How well do first-principles methods describe Ba2CuSi2O7 (P-421m)?

Lattice constant a: calculated: DFT-r2SCAN 8.331 Å; DFT-HSE06 8.316 Å | expt.: 8.284 Å (diffraction)
Lattice constant c: calculated: DFT-HSE06 5.308 Å; DFT-r2SCAN 5.281 Å | expt.: 5.313 Å (diffraction)
Volume: calculated: DFT-PBEsol 15.06 Å³/atom; DFT-HSE06 15.3 Å³/atom; r2SCAN+D4 15.15 Å³/atom; MACE-MPA-0 (machine-learned potential) 15.85 Å³/atom; SevenNet-l3i5 (machine-learned potential) 15.82 Å³/atom; DFT-r2SCAN 15.27 Å³/atom; r2SCAN+U 15.27 Å³/atom; r2SCAN+rVV10 15.09 Å³/atom; r2SCAN0 15.08 Å³/atom | expt.: 15.19 Å³/atom (diffraction)